We ran Boltzmann equation in PET-MAD, on a structure that the potential relaxed and DFT didn't on LiCu2VO4 (space group I-42m) (temperature: 300) and found that its mean ratio of phonon linewidth to phonon frequency at 300 K from the Boltzmann equation with MLIP force constants is 47.99 %.

When thallium cadmium tin telluride (Tl$_2$CdSnTe$_4$) (space group I$\bar{4}$2m, #121) is calculated with DFT-r2SCAN, the volume per atom is 34.0 Å3/atom. In the lab, it shows a volume of 32.02 Å³/atom (175 K, diffraction).

We ran DFT-r2SCAN on the (10-10) surface of Sc2Hf3Si3C (space group P63/mcm) and found that its electron work function is 4.45 eV.

When copper rhodium telluride (CuRhTe$_2$) (space group P$\bar{3}$m1, #164) is calculated with DFT-r2SCAN, the minimum over directions of the r2SCAN phonon-limited resistivity ρ at 300 K is 33.18 μΩ·cm, the ρ$_{max}$/ρ$_{min}$ over crystal directions in r2SCAN is 1.26, the phonon contribution to the resistivity at 77 K (Ziman formula, r2SCAN meta-GGA) is 6.84 μΩ·cm, the phonon-limited temperature coefficient of resistivity α (r2SCAN, 300 K) is 0.349 % per K, the r2SCAN Drude scattering time τ at 300 K is 9.3 fs and the intraband plasma energy at the r2SCAN level is 3.84 eV.

We ran Boltzmann equation in r2SCAN on GaGeP (space group P3m1) (temperature: 300) and found that its r²SCAN-calculated mean κ$_{ph}$ at 300 K is 44.6 W m⁻¹ K⁻¹, its minimum principal component of κ$_{ph}$(300 K) from the BTE at the r²SCAN level is 37.55 W m⁻¹ K⁻¹, its κ$_L$,max/κ$_L$,min at 300 K (r2SCAN, BTE) is 1.28, its r2SCAN BTE mode-averaged phonon linewidth normalized by frequency at 300 K is 0.50 % and its wave-like tunneling fraction of the lattice thermal conductivity at 300 K from the Boltzmann transport equation with r2SCAN is 0.00 %.

When scheelite LiLuF$_4$ is calculated with DFT-r2SCAN, the bulk modulus K is 93 GPa. When it is measured, the bulk modulus is 85 GPa (scheelite, 298 K, Birch-Murnaghan fit, synchrotron powder XRD).

When TaW2ReS8 (space group Pmmn) is calculated with DFT-HSE06, the calculated lowest direct bandgap is 1.84 eV.

When lithium magnesium zinc arsenide (Li$_5$MgZnAs$_3$) (space group Cm, #8) is calculated with a fit to the RPA's screening (on r2SCAN's bands), the inverse screening length μ is 1.15 Å⁻¹.

We ran DFT-r2SCAN on Be$_3$SiO$_5$ (space group P$\bar{1}$, #2) and found that its mass per unit volume is 2.70 g/cm³, its energy above the convex hull of competing phases is 68 meV atom⁻¹ and its cohesive energy (E$_{coh}$) is 6.28 eV per atom.

When Cu$_2$CdSiS$_4$ (space group Pmc2$_1$, #26) is calculated with DFT-HSE06, the volume per atom is 19.5 Å3/atom. Experimentally, Cu2CdSiS4 (Pmn21) has a volume of 19.24 Å³/atom (diffraction).

We ran r2SCAN+rVV10 on the (01$\bar{1}$1) surface plane of HgGa$_2$ intermetallic (space group P$\bar{3}$m1, #164) and found that its surface formation energy is 0.45 J m⁻².

We ran DFT-r2SCAN on zirconium tin oxide (ZrSn$_2$O$_6$) (space group P4$_2$/mnm, #136) (temperature: 300) and found that its phonon thermal conductivity along the c axis at 300 K from r2SCAN Boltzmann transport calculations is 29.62 W m⁻¹ K⁻¹.